DFT results

HSEsol predicts that ReGe [P2_13, #198] has a calculated band gap of 0.0 eV. DFT (LDA) predicts that HgBe3S2Se2 [Pmm2, #25] has a calculated band gap of 1.5 eV. HISS predicts that Sc3HfZr2Ni6 [C2/m, #12] ((001)-plane biaxial strain: +2%, cell clamped out of plane) has a calculated band gap of 0.0 eV. LC-ωPBE gives Ba2ZrPdO6 [Fm-3m, #225] a calculated band gap of 8.4 eV. DFT (r2SCAN) gives K2YO6I [Fm-3m, #225] a calculated band gap of 3.1 eV. HSE06+D3(BJ) gives zirconium(IV) molybdate (ZrMo2O8) [C2/m, #12] (applied [100]–[010] shear of +3.38%) a calculated band gap of 4.7 eV. DFT (r2SCAN) gives ordered Mg0.5Cd0.5Te [R3m, #160] (uniaxial strain ∥ [0001]: -2%) a calculated band gap of 1.8 eV. evGW@r2SCAN predicts that cubic lanthanum aluminum oxide has a calculated band gap of 5.5 eV. Experimentally, LaAlO3 (R-3c) has a band gap of 5.6 eV (single crystal, optical measurement). M06 predicts that Mg5ZnO6 [P2/m, #10] has a calculated band gap of 6.4 eV. hybrid DFT (HSE06) predicts that MgSn4Se5 [R-3m, #166] (+1% isotropic strain within the (0001) plane) has a calculated band gap of 0.0 eV. hybrid DFT (HSE06) gives Rb4H4TeS3 [Cm, #8] a calculated band gap of 2.2 eV. r2SCAN+rVV10 predicts that TiRh2Ge2 [I4/mmm, #139] has a calculated band gap of 0.0 eV.